| crystal | space group | functional | remark | highest Γ-point phonon frequency [1/cm] | observed |
|---|---|---|---|---|---|
| orthorhombic BaMgS2 | Pmmn | r2SCAN+rVV10 | without LO-TO splitting | 357 | - |
| rhombohedral IrSF | R3m | r2SCAN+rVV10 | without LO-TO splitting | 474 | - |
| trigonal Cs3Bi2Cl9 | P-3m1 | r2SCAN+rVV10 | without LO-TO splitting | 291 | - |
| monoclinic GdCu2O4 | C2/c | DFT (r2SCAN) | without LO-TO splitting | 643 | - |
| orthorhombic LuY7O12 | I212121 | DFT (r2SCAN) | without LO-TO splitting | 596 | - |
| BaCa3Si10O6N12 | P1 | DFT (r2SCAN) | without LO-TO splitting | 1209 | - |
| tetragonal LaTaS4 | I41/amd | r2SCAN+rVV10 | has imaginary modes; without LO-TO splitting | 482 | - |
| monoclinic AgGe2AsSe6 | C2/c | r2SCAN+rVV10 | without LO-TO splitting | 285 | - |
| tetragonal RbNaS | P4/nmm | r2SCAN+rVV10 | without LO-TO splitting | 234 | - |
| orthorhombic Ba3ZrF10 | Cmcm | DFT (r2SCAN) | without LO-TO splitting | 541 | - |
| tetragonal CuMg30AlO32 | P4/mmm | DFT (r2SCAN) | without LO-TO splitting | 650 | - |
| monoclinic BaS2 | C2/c | r2SCAN+rVV10 | without LO-TO splitting | 471 | BaS2 (C2/c): highest zone-centre phonon 474 cm⁻¹ (nanostructure, Raman) |
| tetragonal Na5Tm4Si4O16F | I-4 | DFT (r2SCAN) | without LO-TO splitting | 986 | - |
| trigonal BaPdIrO6 | P312 | DFT (r2SCAN) | without LO-TO splitting | 693 | - |
| tetragonal ZnCoGeO4 | P4122 | r2SCAN+U | without LO-TO splitting | 717 | - |
| triclinic CuVF6 | P-1 | DFT (r2SCAN) | without LO-TO splitting | 637 | - |
| rhombohedral ZnAlPS | R3m | DFT (r2SCAN) | without LO-TO splitting | 456 | - |
| Ru2Ge3 | P-4c2 | DFT (r2SCAN) | has imaginary modes; without LO-TO splitting | 323 | - |
| monoclinic K2MoO2(P2O7) | C2/c | DFT (r2SCAN) | without LO-TO splitting | 1222 | - |
| KLiThSe3 | Cmcm | r2SCAN+rVV10 | without LO-TO splitting | 422 | - |
| orthorhombic LaMnGaO5 | Pbam | r2SCAN+U | without LO-TO splitting | 697 | - |
| MnGaMoO6 | P42nm | r2SCAN+U | without LO-TO splitting | 796 | - |
| GaSiSe3 | P-31m | r2SCAN+rVV10 | without LO-TO splitting | 547 | - |
| BaRhV2O8 | P-3 | DFT (r2SCAN) | has imaginary modes; without LO-TO splitting | 936 | - |
| trigonal Sr2Zn2O2TeS | P3m1 | DFT (r2SCAN) | without LO-TO splitting | 598 | - |
| orthorhombic SrTcO3 | Pnma | DFT (r2SCAN) | without LO-TO splitting | 780 | - |
| tetragonal CuBe2GaTe4 | I-42m | r2SCAN+rVV10 | without LO-TO splitting | 469 | - |
| tetragonal BaNiS2 | P4/nmm | DFT (r2SCAN) | has imaginary modes; without LO-TO splitting | 312 | - |
| tetragonal ScSnMoO6 | P42nm | PBEsol+U | without LO-TO splitting | 775 | - |
| hexagonal DyCo3B2 | P6/mmm | DFT (r2SCAN) | without LO-TO splitting | 607 | - |
| Ge(SO4)2 | R3 | DFT (r2SCAN) | without LO-TO splitting | 1408 | - |
| monoclinic K3Ce(PO4)2 | P21/m | r2SCAN+U | has imaginary modes; without LO-TO splitting | 1105 | - |